Computed values

With r2SCAN meta-GGA, we obtain for N-site Si (Si_N) (site 4 of 5) in RbCN₅O₂ (P1) (1 out of 20) a net spin moment of the cell of 1 μB and a largest spin moment on one atom of 0.549 μB.
With DFT (PBEsol), we obtain for a neutral Se vacancy (next to 1 Cu and 1 Se) in CsCuSe4 (P212121) (48-atom cell) a mean outward shift of the defect site's first shell of neighbours of 0.281 Å and a largest shift of a host atom of 0.564 Å.
With vdW-DF-cx, we obtain for La2ZnO4 (C2/m) (remark: doubtful: it includes the strain energy of another functional's geometry) an energy of formation of -2.97 eV/atom.
With mBEEF, we obtain for Y₃PdCu₂(110) surface (P4/mmm) (9.7 Å thick film) a density of states within about 0.2 eV of the Fermi level of 0.825 states/eV per atom.
With PET-OMat-S (machine-learned potential), we obtain for Mo₃Ge₂Si₄ (I4/mmm) a bulk modulus of 185 GPa.
With DFT (PBEsol), we obtain for the (11-20) surface of ZnSnSbBi (R3m) (9.1 Å film) a density of states within about 0.2 eV of the Fermi level of 0.147 states/eV per atom.
Calculations on Ti (P6/mmm) with EAM (force field) yield a volume of 18.1 Å³/atom. In experiments on Ti (P63/mmc), the volume is 17.64 Å³/atom (diffraction).
With GW (G0W0 from r2SCAN), we obtain for cristobalite-like GeSe₂ (I4̄2d) a theoretical widest gap near the Fermi level of 2.616 eV and a theoretical gap between filled and empty levels of 2.616 eV. Experiment gives GeSe2 (amorphous) an optical gap of 2.2 eV (optical absorption).
Calculations on PtPd₃P(100) surface (C2/m) (10.9 Å thick film) with DFT (PBEsol) yield a work function of 4.82 eV.
Calculations on BiInO₃ (Pna2₁) with HSE06 hybrid DFT yield a volume of 14.2 Å³/atom. When it is measured, the volume is 13.99 Å³/atom (diffraction).
Calculations on a neutral La vacancy in CaLa2SbN (P4/mmm) (30-atom cell) with DFT (PBEsol) yield a density of states within about 0.4 eV of the Fermi level of 0.589 states/eV per atom.
With PET-MAD-S 1.6 (machine-learned potential), we obtain for Y₂PdAg(110) surface (P4/mmm) (14.9 Å thick film) a surface energy of 1.06 J/m2.
Calculations on MnNi₂(001) surface (I4₁/amd) (21.5 Å thick film) with MEAM (force field) yield a surface energy of 1.79 J/m2.
Calculations on a neutral Rh interstitial in Y5Rh2Pd (Fmmm) (32-atom cell, from the pure elements) with DFT (PBEsol) (remark: doubtful: it relaxed to a cell whose proportions differ from the given one's by over 8%) yield a defect formation energy of -0.33 eV.
With HSE06 hybrid DFT, we obtain for Sc₈InS₄(101) surface (I4/m) (10.3 Å thick film) a density of states within about 0.2 eV of the Fermi level of 0.564 states/eV per atom.
With MVS, we obtain for an ultrathin sheet of MoSSe (remark: doubtful) an electron affinity of 4.79 eV.
With HSE06 hybrid DFT, we obtain for Na₂AgCl₃(001) surface (I4/mmm) (8.3 Å thick film) a surface energy of 0.14 J/m2.
With HSE06 hybrid DFT, we obtain for a neutral Rh vacancy in Ca2RhIn3 (P63/mmc) (36-atom cell, from the pure elements) (remark: doubtful: it includes the strain energy of another functional's geometry) a defect formation energy of 2.30 eV.
With r2SCAN meta-GGA, we obtain for In5Ga2Sn4 (C2/m) a density of states within about 0.4 eV of the Fermi level of 0.439 states/eV per atom.
Calculations on Ti₂VSe₆ (C2/m) with rVV10 yield a density of states within about 0.2 eV of the Fermi level of 0.531 states/eV per atom, a spin polarisation near the Fermi level of 61.20 % and a largest spin moment on one atom of 1.107 μB.
Calculations on Ge-site Mn (Mn_Ge) in L12 Fe₃Ge (1 out of 8) with SOGGA (remark: doubtful: the run may have ended in a false, metastable or unconverged electronic or spin state) yield a density of states within about 0.4 eV of the Fermi level of 0.910 states/eV per atom, a spin polarisation near the Fermi level of -38.72 %, a net spin moment of the cell of 57.01 μB and a largest spin moment on one atom of 3.024 μB.
With OFR2, we obtain for a neutral vacancy on the O sublattice (V_O) (4-fold site) in SrTcO₃ (Imma) (supercell of 30 atoms) a density of states within about 0.4 eV of the Fermi level of 0.553 states/eV per atom.
Calculations on Co₄CuGa₅ (P4/mmm) with PET-OMat-S (machine-learned potential) yield a lowest optical phonon at the zone centre (negative if imaginary) of 60.46 cm⁻¹.
Calculations on Ag substituting for Zn (site 2 of 2) in MgZn3Te4 (Amm2) (1 in 12) with HSE06 hybrid DFT yield a substitution energy of 1.69 eV.